Calculated properties

ordered In0.5Al0.5P (P3m1); GFN1-xTB (tight binding); average volume per atom: 24 Å³/atom
CuAu-ordered Ga0.5Al0.5As, +1.2% biaxial strain in the (110) plane; RPBE; strain-induced change in total energy: 2.345 meV per atom; average in-plane stress (σxx + σyy)/2 (tensile > 0): 1.204 GPa
AgCuAl (F-43m); PET-OMat-S (machine-learned potential); lowest q = 0 optical phonon frequency ν_opt (minus sign if imaginary): 160.1 1/cm
MgRh2O4 (Fd-3m), on the lattice of MgAl2O4; DFT (PBE); electron effective mass: 0.57 mₑ
Ti3Pt (Pm-3n); DFT (PBEsol); compression modulus: 172 GPa
bromellite (BeO), -1% biaxial strain in the (0001) plane; GW (G₀W₀@PBEsol); computed band gap Eg: 10.6 eV [expt.: unstrained BeO (wurtzite, P63mc): band gap = 10.6 eV]
In3NAs2 (I-4m2); DFT (PBEsol); mass density: 6.045 g/cc; avg. NN distance rNN: 2.430 Å; lattice constant a: 4.061 Å; c lattice constant: 16.93 Å; average distance from the In site to its first coordination shell: 2.430 Å
w-BN (P6_3mc); DFT-LDA; average volume per atom: 6 Å³/atom [expt.: BN (F-43m): volume = 5.91 Å³/atom (diffraction)]
Sb4C3 (R-3m); DFT (PBEsol); compression modulus: 62 GPa
CdZn2SSe2 (I-4m2); DFT (PBEsol) (remark: doubtful); mean high-frequency relative permittivity: 7.232; κl,avg (300 K): 6.324 W/(m K); κL (⊥ c, 300 K): 6.968 W/(m K); orientation-averaged phonon thermal conductivity at 300 K for isotopically pure material: 6.473 W/(m K); directionally averaged long-wavelength refractive index: 2.689
VRuSi (F-43m); r2SCAN meta-GGA; ΔEf: -0.3 eV atom⁻¹
AgRh (P4/mmm); DFT (PBEsol) (remark: doubtful: the cell and its end members may not have kept one structure); ΔE_mix vs. Fm-3m Rh and Fm-3m Ag: 356.8 meV per atom